Calculated properties

At the r2SCAN+D4 level, Ga2Se5 (P21) shows an enthalpy of formation of -0.46 eV/atom. According to r2SCAN, Ga2GeO5 (C2/m, #12) (remark: without LO-TO splitting) has a highest-frequency Γ mode without LO–TO splitting of 832 cm^-1. At the HSE06 level, ZrNiGe (Pnma) shows an enthalpy of formation of -0.87 eV/atom. According to r2SCAN, AlB2-type holmium diboride has a minimum over directions of the r2SCAN phonon-limited resistivity ρ at 300 K of 13.73 micro-ohm cm, a resistivity ratio of the least conductive to the most conductive direction at the r2SCAN level of 1.08, a r2SCAN electron-phonon resistivity at 77 K in the Ziman approximation of 1.37 micro-ohm cm, a temperature coefficient of the phonon-limited resistivity at 300 K of 0.47 % per K, a r2SCAN Drude scattering time τ at 300 K of 11.8 fs and a Drude plasma frequency calculated with r2SCAN of 5.43 eV. At the r2SCAN level, scheelite-type sodium rhenate(VII) shows a D_calc of 5.49 g/cm3, an energy relative to competing phases of -191 meV per atom and a cohesive energy (E_coh) of 5.31 eV/atom. In experiments on it, the density is 5.39 g/cm³. At the HSE06 level, BiSI (Pnma) shows a calculated Eg (direct) of 2.63 eV. Experiment gives it a smallest direct gap of 1.63 eV (room-temperature photoluminescence peak). According to a learned potential, quasi-harmonic to first order, on a structure that the potential relaxed and DFT didn't, Nb3AsTe3 (P63/m, #176) has a coefficient of linear thermal expansion parallel to c at 300 K (machine learning force field) of 13.5 ×10⁻⁶ K⁻¹. According to HSE06, Li3LuF6 (R3, #146) has a calculated band-gap energy of 9.82 eV. At the PBEsol level, BaTlInGa2 (I-4m2, #119) shows a total magnetic moment per atom of 0.00 μB per atom. According to r2SCAN, Ra2CuCd (Pmmm, #47) has a D_calc of 6.54 g/cm3, an energy relative to competing phases of 50 meV per atom, a cohesive energy (E_coh) of 2.06 eV/atom and a Fermi-level density of states of 0.67 per eV per atom. According to PBEsol, AcTh2N3 (Immm, #71) has a mean atomic volume of 17.9 Å3/atom. At the r2SCAN+rVV10 level, Te3O7 (P-1, #2) shows a min. optical phonon freq. of 77 cm^-1, a highest Γ-point phonon frequency including LO–TO splitting of 854 cm^-1 and a total hyperbolic bandwidth of 538 cm^-1. According to r2SCAN, perovskite lanthanum tungsten nitride has a high-frequency dielectric constant of 11.50, a lowest optical phonon frequency at Γ of 87 cm^-1 and a highest Γ-point phonon frequency including LO–TO splitting of 983 cm^-1. According to r2SCAN+rVV10, Li2AuP (Cmcm, #63) has an enthalpy of formation of -0.61 eV/atom. At the r2SCAN+rVV10 level, Ni3GaTe2 (P63/mmc, #194) shows a total magnetic moment per atom of 0.00 μB per atom. According to r2SCAN, In2ZrSi3O9 (P63/m) has a total magnetic moment per atom of 0.00 μB per atom. According to r2SCAN, LiZnGa (P-3m1, #164) has a D_calc of 5.01 g/cm3, a cohesive energy (E_coh) of 2.17 eV/atom and a Fermi-level density of states of 0.232 per eV per atom. According to r2SCAN, KBaNb2O6 (Fm-3m) has a D_calc of 5.73 g/cm3, an energy relative to competing phases of -3 meV per atom, a cohesive energy (E_coh) of 6.26 eV/atom and a Fermi-level density of states of 0.19 per eV per atom. At the r2SCAN level, YSc3Cu2 (P4/mmm, #123) shows a total magnetic moment per atom of 0.09 μB per atom. According to Boltzmann equation in r2SCAN, alpha-phosphorus(V) nitride (C2/c, #15) has a coherence fraction κC/(κP + κC) at 300 K from r2SCAN BTE calculations of 6 %, a directionally averaged lattice contribution to the thermal conductivity at 300 K (DFT, r2SCAN) of 8.92 W/(m·K), a ratio of maximum to minimum directional lattice thermal conductivity at 300 K from the Boltzmann transport equation with the r2SCAN functional of 1.76, a lowest directional κL at 300 K (r2SCAN, phonon BTE) of 7.12 W/(m·K) and a mean relative phonon linewidth at 300 K (BTE, r2SCAN) of 1.5 %. According to r2SCAN+rVV10, Ba3SrTa2O9 (P-3m1, #164) has an enthalpy of formation of -3.34 eV/atom. According to r2SCAN, zinc metagermanate (ZnGeO3) (R3m, #160) has a total magnetic moment per atom of 0.00 μB per atom. At the r2SCAN level, LaAlGe (I41md) shows an enthalpy of formation of -0.81 eV/atom. At the HSE06 level, PbF3 (R-3, #148) shows a calculated band-gap energy of 3.66 eV. At the r2SCAN+rVV10 level, Cs2KScI6 (Fm-3m, #225) shows a hole effective mass in the heaviest direction of 1.51 mₑ, a splitting between the top two valence bands at the VBM of 0.00 eV, a smallest splitting between the lowest and next conduction bands near the conduction band minimum of 0.00 eV, a smallest separation ΔE_min to the next band for near-edge hole states of 0.00 eV, an energy of the lowest opposite-spin conduction state above the conduction band minimum of 0.00 eV and an absolute VBM offset between spin channels of 0.00 eV. According to r2SCAN+rVV10, Tl4V2O7 (R-3m) has a conduction-band density of states effective mass of 2.49 mₑ, a lightest principal electron mass of 0.80 mₑ, an energy of the next band above the CBM at the same k-point, relative to the CBM of 0.38 eV, a DOS effective mass md* for holes of 0.93 mₑ, a lowest hole effective mass in any crystal direction of 0.57 mₑ and a hole effective mass in the heaviest direction of 6.26 mₑ. At the r2SCAN+rVV10 level, Lu2MgRh (Fm-3m, #225) shows a mean atomic volume of 20.8 Å3/atom. According to r2SCAN, MgZnAs4 (F222, #22) has a mean atomic volume of 22.7 Å3/atom. According to r2SCAN, TlPb3Se3S (Pm-3m, #221) has an enthalpy of formation of -0.57 eV/atom. According to r2SCAN with independent particles and HSE06's gap, Mo3Se2S4 (Amm2, #38) (gap: HSE06, wavelength: 589, thickness: 500) has a polarization-dependent absorption edge shift of 0.92 eV, an α(589 nm) of 13.15 per μm, a theoretical maximum solar cell efficiency for a film 500 nm thick of 20.5 % and an independent-particle electronic dielectric constant of 10.28. According to PBEsol, Ta2MoH2 (C2/m, #12) has an enthalpy of formation of -0.18 eV/atom. According to r2SCAN, from the optical spectrum, ThCrB4 (Pbam, #55) has a free-carrier plasma frequency ωp of 2.41 eV.